{"compound": "wurtzite HgS", "method": "PW91", "volume [Å³/atom]": 27.0, "experimental value": "HgS (F-43m): volume 25.05 Å³/atom (diffraction)"}
{"compound": "CoCu", "space_group": "Cmmm", "method": "TPSS", "volume [Å³/atom]": 11.2}